DFT results

intermetallic RuGa2 (No. 70), at 1.5 GPa by PBEsol (remark: without LO-TO splitting) => highest optical phonon frequency at Γ 302 cm⁻¹
Mg6Se5O (P31m) by BLYP => electron effective mass m* 0.20 m₀
SiSSe (Ima2), -1% biaxial strain in the (010) plane by rVV10 (remark: doubtful: it relaxed to a cell whose proportions differ from the given one's by over 8%) => calculated direct band gap 2.113 eV
nitrosyl fluoride (NOF) (No. 19), at 1.5 GPa by GW (G₀W₀@LDA) (remark: doubtful: the cells may differ in a second way, such as a distortion that only some of them made, so their differences needn't come from the stated change) => calculated direct band gap 5.025 eV
yttrium titanium niobium silicide (Y2TiNbSi2) (No. 115) by PBEsol (remark: without LO-TO splitting) => highest optical phonon frequency at Γ 313 cm⁻¹
NbCr7 (I4/mmm) by PBEsol => mean atomic volume 12 Å3/atom
aluminum gallium boride (Al2GaB6) (No. 166) by PBEsol => density of states N(E) averaged over approximately E_F ± 0.2 eV 0.128 states/eV per atom
Sr2SeTe (No. 160) by ωB97X => calculated band gap E_g 6.9 eV
potassium sodium barium bromide (KNaBa2Br6) (No. 146), (0001) biaxial strain, ε = +1.5% by r²SCAN => mean atomic volume 40 Å3/atom
MoPt2-type WPt2, at 4 GPa by r²SCAN => mean atomic volume 15 Å3/atom
B7NAs6 (R3) by PBEsol => ε(0) 10
intermetallic ZnMg3 (No. 187) by BEEF-vdW => mean atomic volume 21 Å3/atom
BaZnBO3F (No. 174), (11-20) biaxial strain, ε = +3% by rev-vdW-DF2 => calculated band gap E_g 3.4 eV; vs expt.: unstrained BaZnBO3F (P-6): optical gap 5.56 eV (UV cut-off)
intermetallic Hf3RuIn2 (No. 123) by r²SCAN => basal-plane ρ_e-ph at 300 K 80.39 μΩ·cm, ρ_c (phonon-limited, 300 K) 143.3 μΩ·cm, electron-phonon coupling constant λ 1.296, electron mean free path λ (300 K) 2.671 nm
Sr2GeSe4 (No. 40), (001) biaxial strain, ε = -0.75% by PBEsol => strain energy per atom 0.482 meV per atom, mean in-plane normal stress in the tension-positive convention -0.370 GPa
TiW2CN2 (No. 156) by r²SCAN (remark: without LO-TO splitting) => highest optical phonon frequency at Γ 731 cm⁻¹